HfZrB2 (P4/mmm) (on the lattice of HfZrC2) was studied in optB88-vdW, where its density of states within about 0.2 eV of the Fermi level equals 0.511 states/eV per atom and its mean Fermi velocity equals 6.896 10⁵ m/s.

CaZn2WAs4 (#121) was studied in DFT (LDA), where its calculated band gap equals 0.00 eV.

Sc2Au2SnGe (#115) was studied in PET-OMat-S (machine-learned potential), where its energy of mixing from ScAuSn and ScAuGe in the F-43m structure equals 11.63 meV/atom.

SiH4 (#217) was studied in HSE06+D3, where its calculated smallest direct gap equals 8.345 eV.

LaYO4 (Cm) was studied in DFT-r2SCAN, where its lowest optical phonon at the zone centre (negative if imaginary) equals 117.7 cm⁻¹, its mean lattice thermal conductivity at 300 K equals 8.252 W/(m K) and its mean lattice thermal conductivity at 300 K with a single isotope of each element equals 8.255 W/(m K).

Within DFT-r2SCAN, VFe3 (#221) (uniaxially strained by -0.5% along [111]) (remark: doubtful) is found to have a density of states within about 0.2 eV of the Fermi level of 0.846 states/eV per atom, a mean Fermi velocity of 2.319 10⁵ m/s, a spin polarisation near the Fermi level of -92.87 %, a largest spin moment on one atom of 2.433 μB, an energy relative to the unstrained cell of -1.652 meV/atom and a uniaxial stress, positive in tension of 5.783 GPa.

Within DFT-r2SCAN, Ti6O (#162) (uniaxially strained by +3.6% along [0001]) is found to have a lattice constant a of 5.065 Å, a lattice constant c of 4.897 Å, a density of 4.628 g/cm³, a mean distance to the nearest neighbour of 2.104 Å, a shortest distance from O to its first shell of neighbours of 2.104 Å and a longest distance from O to its first shell of neighbours of 2.104 Å. Measurements on unstrained Ti6O (P-31m) find a = 5.13, c = 4.74 Å (diffraction).

Within DFT-r2SCAN, SnTi3CGe3 (#156) is found to have a formation energy of 0.37 eV per atom.

Within SevenNet-l3i5 (machine-learned potential), ScZrNi2 (#225) is found to have a longitudinal speed of sound in a polycrystal of 4.991 km/s, a transverse speed of sound in a polycrystal of 2.153 km/s and an elastic Debye temperature of 284.9 K.

HP-LaPdSn was studied in rSCAN, where its density of states within about 0.2 eV of the Fermi level equals 0.278 states/eV per atom.

Within DFT-PBEsol, roquesite (CuInS2) (biaxially strained by -3% in the (100) plane, cell otherwise fixed) is found to have an energy relative to the unstrained cell of 20.49 meV/atom and a mean in-plane stress, positive in tension of -5.655 GPa.

Ba2Zn4BiP3 (#21) was studied in DFT-PBEsol, where its density of states within about 0.4 eV of the Fermi level equals 0.318 states/eV per atom and its highest zone-centre vibration of the computed cell equals 272.4 cm⁻¹.

Within DFT-PBEsol, Nb6CN5 (#162) is found to have a volume of 10.5 Å³ per atom.

BaAl2Si2O8 (#147) was studied in HSE06+BSE, where its binding energy of the lowest direct exciton equals 1.043 eV, its energy of the lowest bright exciton equals 5.836 eV and its refractive index at 589 nm with excitons equals 1.664. Experiment gives BaAl2Si2O8 (celsian, C2/c) a refractive index of 1.59 (at 589 nm, single value for birefringent crystal).

Within TASK, SnSi9 (#82) (remark: doubtful) is found to have a mean electron effective mass of 0.26 electron masses.

Hf2TiCoV4Ge4 (#38) was studied in DFT-PBEsol, where its density of states within about 0.4 eV of the Fermi level equals 0.744 states/eV per atom and its highest zone-centre vibration of the computed cell equals 337.4 cm⁻¹.

Within DFT-PBEsol, GaP (#136) (remark: without LO-TO splitting) is found to have a highest zone-center phonon frequency of 395 cm⁻¹. Measurements on GaP (zinc blende, F-43m) find a highest zone-centre phonon of 367 cm⁻¹ (Raman spectroscopy).

Sc2InAlN4 (R3m) (+1.5% biaxial strain in the (0001) plane) was studied in PET-OMAD-S (machine-learned potential), where its energy relative to the unstrained cell equals 6.640 meV/atom and its mean in-plane stress, positive in tension equals 6.499 GPa.

Te4Sb3AsCl4 (Cm) was studied in rVV10, where its lowest optical phonon at the zone centre (negative if imaginary) equals 37.54 cm⁻¹.

Within DFT-PBEsol, Sb2SiO5 (#36) is found to have an elastic Debye temperature of 381.9 K and a hole mass (harmonic mean over directions) of 1.806 m_e.

Within SevenNet-l3i5 (machine-learned potential), Cd2Zn2S3Te (#160) is found to have a formation energy of -0.59 eV per atom.

CdSnZn2Te4 (#82) was studied in DFT-r2SCAN, where its formation energy equals -0.37 eV per atom.

Within DFT-PBEsol, V4C3 (#12) (remark: without LO-TO splitting) is found to have a highest zone-center phonon frequency of 734 cm⁻¹.

Within DFT-r2SCAN, CsVI3 (#194) (remark: not the ground state; without LO-TO splitting) is found to have a highest zone-center phonon frequency of 225 cm⁻¹.